At the TPSS level, B2 AlIr shows a calculated band gap of 0.00 eV.
At the r2SCAN level, Cd5HgSe4Te2 in P3m1 shows a lattice constant a of 4.444 Å, a lattice constant c of 21.77 Å, a density of 5.948 g/cm³, a mean distance to the nearest neighbour of 2.687 Å, a shortest distance from Cd to its first shell of neighbours of 2.655 Å and a longest distance from Cd to its first shell of neighbours of 2.839 Å.
According to r²SCAN+SOC, Pt4AlGa3Ge4 in P-43m has a formation energy of -0.52 eV per atom.
At the PET-OMat-S (machine-learned potential) level, Cd6ZnS7 in R3m (remark: without LO-TO splitting) shows a highest zone-center phonon of 304 cm⁻¹.
According to LDA, ordered Cs0.25Rb0.75O in C2 has an electron effective mass of 0.84 electron masses.
According to PBEsol, K3RbSr4Bi4 in I4mm has a transverse speed of sound in a polycrystal of 1.167 km/s and an elastic Debye temperature of 109.5 K.
According to TM, Al4PAs2Sb in I-4 has an electron effective mass of 0.28 electron masses.
According to PBEsol, CsRbMg2As2 in P4mm has a bulk modulus of 22 GPa.
At the LDA level, Mg3Te2S in Cc (+1.5% biaxial strain in the (001) plane, other dimensions held) shows an energy relative to the unstrained cell of 4.023 meV/atom and a mean in-plane stress, positive in tension of 1.483 GPa.
At the r2SCAN level, Ru3PtAl4 in Pmmm (in the unit cell of Ru3NiAl4) shows a mean distance to the nearest neighbour of 2.528 Å and a mean distance from the Pt site to its 14 nearest neighbours of 2.738 Å.
According to r²SCAN+rVV10, cubic perovskite SrFeO3 (+3% [001] uniaxial strain) has a calculated band gap of 0.00 eV. Experimentally, SrFeO3 (Pm-3m) has a band gap of 0.0 eV (film, ellipsometry).
At the HSE06 level, La4N3 in I4/mmm shows a formation energy of -1.16 eV per atom.
At the HSE06 level, TiPd7 in I4/mmm (+2.4% (100) biaxial strain) shows a density of states within about 0.2 eV of the Fermi level of 0.460 states/eV per atom, an energy relative to the unstrained cell of 9.255 meV/atom and a mean in-plane stress, positive in tension of 3.799 GPa.
According to r2SCAN, Sc2AlGaN4 in C2/m (+1.2% (001) biaxial strain) has a static dielectric constant of 40.2.
At the LDA level, Na2InPb in F-43m shows a volume of 25.2 Å³ per atom.
At the r2SCAN level, Sc6ZnHg2Al3 in Cmmm shows a density of 5.672 g/cm³, a mean distance to the nearest neighbour of 2.932 Å, a lattice constant a of 4.737 Å, a lattice constant b of 14.21 Å, a lattice constant c of 7.108 Å and a mean distance from Zn to its 8 nearest neighbours of 2.963 Å.
At the PBEsol level, Al2CO in I-42d shows a lowest optical phonon at the zone centre (negative if imaginary) of 264.6 cm⁻¹, a mean electronic relative permittivity of 5.718, a long-wavelength refractive index (mean over directions) of 2.391 and a birefringence (extraordinary less ordinary index) of -0.041. As measured, Al2CO (hexagonal, P63mc) has a refractive index of 2.16 (at 589 nm, along c).
According to PBEsol, NbPtSi in P4/nmm has an elastic constant C33 of 413.9 GPa, an elastic constant C44 of 89.39 GPa, a Drude plasma energy (mean over directions) of 4.137 eV, a Drude plasma energy (in the basal plane) of 3.546 eV, a Drude plasma energy (along c) of 5.118 eV and a resistivity times mean free path, ρλ (mean over directions) of 15.09 10⁻¹⁶ Ω m².
At the LDA level, HfTi4Mn in C2/m (-3.6% biaxial strain in (001), no Poisson relaxation) shows a density of states within about 0.2 eV of the Fermi level of 0.871 states/eV per atom.
At the r²SCAN+D3(BJ) level, La4Se3SCl4 in Pm (+2.4% (001) biaxial strain) shows a calculated band gap of 1.77 eV.
According to PET-MAD-S 1.6 (machine-learned potential), LiHfRhPb in F-43m has a bulk modulus of 119 GPa.
According to r2SCAN, CuAu-I-type PtMn (+0.75% (110) biaxial strain) has a lattice constant a of 2.840 Å, a lattice constant c of 3.689 Å, a density of 13.95 g/cm³, a mean distance to the nearest neighbour of 2.716 Å, a shortest distance from Pt to its first shell of neighbours of 2.716 Å and a longest distance from Pt to its first shell of neighbours of 2.840 Å. As measured, unstrained PtMn (β', CuAu I type (L1_0), P4/mmm) has a = 2.83 Å (primitive tetragonal cell).
At the r2SCAN level, Nb2C in P-3m1 (remark: doubtful) shows a Drude plasma energy (along c) of 3.292 eV.
According to HSE06, MoAlB4 in P6/mmm (-1.6% [1-100] uniaxial strain) has a density of states within about 0.2 eV of the Fermi level of 0.265 states/eV per atom, an energy relative to the unstrained cell of 3.575 meV/atom and a uniaxial stress, positive in tension of -8.496 GPa.
According to r2SCAN, orthorhombic PbBr2 has a volume of 31.5 Å³ per atom. Measurements on it find a volume of 30.32 Å³/atom (diffraction).
At the PET-OMAD-S (machine-learned potential) level, In3AlAs2Sb2 in Pmm2 (+2% [010] uniaxial strain) shows a volume of 30.1 Å³ per atom.
According to LDA, CsKPdC2 in P3m1 (on the lattice of RbKPdC2) (remark: without LO-TO splitting) has a highest zone-center phonon of 1887 cm⁻¹.
According to HSE06, LuAs2P in Pm (in the unit cell of LaAs2P) (remark: doubtful) has a calculated smallest direct gap of 0.752 eV.
At the r2SCAN level, BaSr2CaTe4 in P2/m shows a volume of 38.1 Å³ per atom.
At the r²SCAN+rVV10+SOC level, In2HfN2 in R-3m shows a volume of 17.4 Å³ per atom.
According to r2SCAN, Ba2CrVSO5 in I4mm (in the unit cell of Ba2CrNbSO5) has a largest spin moment on one atom of 2.672 μB.
At the r2SCAN level, BaCa4Cd in P4/mmm (+1.5% (001) biaxial strain) shows a strain normal to the (001) plane of -1.797 %.